[r2SCAN meta-GGA] LiHgBiF6 (P3, No. 143), [0001] axis strained uniaxially by +1%: volume = 12.2 Å³ per atom
[r2SCAN+rVV10+SOC] Zn4SSe3 (I-42m), +2% uniaxial strain along [001]: volume = 21.7 Å³ per atom
[DFT (PBEsol)] SnSi3 (Pmma), -3% uniaxial strain along [001]: volume = 22.9 Å³ per atom
[MACE-MPA-0 (machine-learned potential)] ordered NbVGe0.5Si0.5 (P4mm, No. 99): volume = 15.0 Å³ per atom
[SevenNet-0+D3(BJ) (machine-learned potential)] Zr2N2O (I4/mmm): volume = 18.0 Å³ per atom
[PET-MAD-S 1.6 (machine-learned potential)] AgAuIn2Bi2 (F222, No. 22): volume = 25.0 Å³ per atom
[PET-OMat-S (machine-learned potential)] Ti2RuNiAl2 (P-6m2, No. 187): volume = 14.5 Å³ per atom
[r2SCAN meta-GGA] Na2LiNb3O6 (Cm, No. 8): volume = 10.6 Å³ per atom
[rVV10] HfSnO (P3m1, No. 156): volume = 21.3 Å³ per atom
[PET-OMAD-S (machine-learned potential)] niobium trialuminide (R-3m, No. 166): volume = 15.5 Å³ per atom
[DFT-LDA] Mg2RhAl3 (R-3m, No. 166): volume = 16.2 Å³ per atom
[SevenNet-0+D3(BJ) (machine-learned potential)] silver antimony sulfide (Pnma, No. 62): volume = 22.5 Å³ per atom; vs expt.: AgSbS2 (C2/c): volume = 23.17 Å³/atom (diffraction)
[r2SCAN meta-GGA] ordered Mg0.5Hg0.5SiP2 (I-4, No. 82): volume = 20.9 Å³ per atom
[DFT (PBEsol)] ordered BeS0.5Se0.5 (P-4m2, No. 115): volume = 15.6 Å³ per atom
[HSE06 hybrid DFT] V2Al3 (C2/m, No. 12): volume = 14.2 Å³ per atom
[r2SCAN+rVV10] Zr4NiPd (I422, No. 97): volume = 19.1 Å³ per atom
[DFT (PBEsol)] CaSc2Pt3 (P4/mmm): volume = 18.4 Å³ per atom
[HSE12] TaCrC (P3m1, No. 156): volume = 11.5 Å³ per atom
[PET-MAD-S 1.6 (machine-learned potential)] Cd4S3Se (P3m1): volume = 26.2 Å³ per atom
[DFT-LDA] Rb3NbO4 (Imm2, No. 44): volume = 21.0 Å³ per atom
[SCAN] TaNi2Al (Fm-3m): volume = 12.9 Å³ per atom
[DFT (PBEsol)] NbVCo10 (C2/m, No. 12) (remark: doubtful): volume = 10.9 Å³ per atom
[r2SCAN+SOC] AgGaSnS4 (I-4): volume = 24.3 Å³ per atom
[PET-MAD-S 1.6 (machine-learned potential)] ordered MgSn0.5Ge0.5As2 (I-4, No. 82): volume = 26.3 Å³ per atom